Calculated properties

formula	space group	theory	sound velocity, longitudinal [km/s]	transverse sound velocity [km/s]	Debye temperature θD [K]	experiment
sodium bromate	P2_13	optB88-vdW	4.21	2.41	324	longitudinal speed of sound = 3.945 km/s (cubic, single crystal, 300 K, Hill average of single-crystal constants, adiabatic, ultrasonic pulse), transverse speed of sound = 2.236 km/s (cubic, single crystal, 300 K, Hill average of single-crystal constants, adiabatic, ultrasonic pulse), Debye temperature = 217 K (from elastic constants, BrO3 counted as one unit)
rock-salt RbCl	Fm-3m	BEEF-vdW	3.06	1.72	164	longitudinal speed of sound = 3.094 km/s (rock salt, 300 K, Hill average from single-crystal stiffnesses, ultrasonic pulse), transverse speed of sound = 1.653 km/s (rock salt, 300 K, Hill average of single-crystal elastic constants, ultrasonic pulse), Debye temperature = 165 K (calorimetric, low-temperature limit)
germanium	-	BEEF-vdW	4.80	2.98	335	longitudinal speed of sound = 5.32 km/s, transverse speed of sound = 3.1 km/s (293 K), Debye temperature = 378 K (diamond, 0 K)
A15 V3Ga	Pm-3n	r2SCAN+D3	5.90	3.17	441	Debye temperature = 310 K (A15, calorimetric)
molybdenum	-	BEEF-vdW	6.44	3.45	455	longitudinal speed of sound = 6370 m/s (bcc, 298 K), transverse speed of sound = 3350 m/s (bcc), Debye temperature = 450 K (low-temperature value)
beta-pyrochlore RbOs2O6	-	AM05	5.98	3.49	472	Debye temperature = 186 K (β-pyrochlore)
Nb2AlC MAX phase	P63/mmc	r2SCAN+D3	7.41	4.36	590	longitudinal speed of sound = 7.125 km/s (polycrystal, ultrasonic speeds of sound), transverse speed of sound = 4.31 km/s (by ultrasonic pulse echo, on a polycrystal), Debye temperature = 540 K (polycrystal, calorimetric, low-temperature heat capacity)
AlB2-type magnesium diboride	-	rev-vdW-DF2	10.8	6.71	1012	Debye temperature = 965 K (polycrystal, calorimetric)
trirutile nickel tantalate	-	vdW-DF2	5.96	3.22	457	-
rock-salt silver bromide	Fm-3m	vdW-DF3-opt2	3.06	1.25	143	longitudinal speed of sound = 3.06 km/s (low temperature, LA phonon velocity near zone centre), Debye temperature = 144 K
H-phase Ti2AlN	-	SCAN	8.85	5.46	762	longitudinal speed of sound = 8700 m/s (211 MAX phase), transverse speed of sound = 5100 m/s, or 5.1 km/s (211 MAX phase), Debye temperature = 600 K (211 MAX phase, diffraction)
B6P	R-3m	PBE	13.2	8.57	1357	Debye temperature = 1160 K (boron carbide type, from elastic constants, sound velocities)
LaV2Al20	Fd-3m	rev-vdW-DF2	7.07	4.21	542	Debye temperature = 430 K (CeCr2Al20-type cubic, powder, calorimetric, heat capacity)
alpha-lanthanum sulfide	-	LAK	4.91	2.59	289	Debye temperature = 317 K (α)
orthorhombic ZnSb	Pbca	PBE	3.72	2.14	241	longitudinal speed of sound = 3.912 km/s (300 K, Hill average of the ultrasonic elastic constants of Balazyuk et al.), transverse speed of sound = 2.206 km/s (polycrystal, 295 K, ultrasonic pulse-echo), Debye temperature = 225 K (orthorhombic, 80 K)
TiFe	Pm-3m	MS2	7.50	4.43	625	Debye temperature = 529 K (CsCl type, Mossbauer lattice temperature from 78-295 K slope, bare Fe atom mass assumed, 57Fe Mossbauer recoil-free fraction)
boron carbide	Cm	rev-vdW-DF2	14.1	8.84	1493	B4C (R-3m): longitudinal speed of sound = 13.89 km/s (ceramic, hot pressed, 97% purity, 99% dense, average of seven samples, ultrasonic pulse-echo), transverse speed of sound = 8.7 km/s (typical polycrystalline ceramic, density 2.52 g/cm3); B4C (rhombohedral, R-3m): Debye temperature = 1300 K
β-pyrochlore CsOs2O6	-	r2SCAN+rVV10	5.83	3.37	458	Debye temperature = 232 K (β-pyrochlore)
barium nickel tungstate	Fm-3m	LDA	5.75	3.13	449	-
ytterbium	Fm-3m	BLYP	2.07	1.23	114	Yb (fcc, Fm-3m): longitudinal speed of sound = 1820 m/s; Yb (phase not stated): Debye temperature = 120 K (low-temperature limit, approximate)
rock-salt europium sulfide	Fm-3m	revPBE+D3	4.19	2.58	285	Debye temperature = 262 K (cubic)
spinel CuRh2S4	Fd-3m	PBEsol	5.50	2.47	326	-
alpha-alumina	-	vdW-DF2	10.4	6.07	958	longitudinal speed of sound = 10.86 km/s (sapphire), transverse speed of sound = 6.37 km/s (corundum), Debye temperature = 980 K (sapphire, single crystal, approximate value)
Nd3Ni13B2	P6/mmm	rev-vdW-DF2	5.42	2.89	408	Debye temperature = 285.9 K (calorimetric)
BaMn2Sb2	I4/mmm	BEEF-vdW	3.19	1.77	191	Debye temperature = 202 K (tetragonal ThCr2Si2-type, calorimetric, heat capacity)
gamma′-trinickel aluminide	Pm-3m	r2SCAN	6.63	3.64	533	Debye temperature = 360 K (X-ray diffraction)
ThCr2Si2-type BaPd2As2	-	LAK	3.91	2.11	247	BaPd2As2 (ThCr2Si2-type tetragonal, I4/mmm): Debye temperature = 144 K (single crystal, calorimetric, specific heat)
vulcanite copper monotelluride	Pmmn	AM05	1.86	1.12	91.9	-
rock-salt potassium bromide	-	vdW-DF2	3.23	1.80	172	longitudinal speed of sound = 3.051 km/s (rock salt, single crystal, 300 K, Hill average of single-crystal constants, ultrasonic pulse), transverse speed of sound = 1.695 km/s (isotropic speed), Debye temperature = 177 K (representative value)
rock-salt potassium fluoride	-	AM05	4.54	2.61	320	longitudinal speed of sound = 4.64 km/s (298 K), transverse speed of sound = 2.609 km/s (rock salt, 298 K, Hill average of single-crystal constants, ultrasonic pulse), Debye temperature = 335.9 K (from elastic constants, ultrasonic elastic constants at low temperature)
indium nitride	-	RPBE	5.30	2.85	371	Debye temperature = 660 K (298 K)
filled skutterudite LaFe4Sb12	-	BEEF-vdW	4.45	2.68	307	longitudinal speed of sound = 4.6 km/s (skutterudite, 298 K, 99% dense), transverse speed of sound = 2.71 km/s (skutterudite, 298 K, 99% dense), Debye temperature = 305 K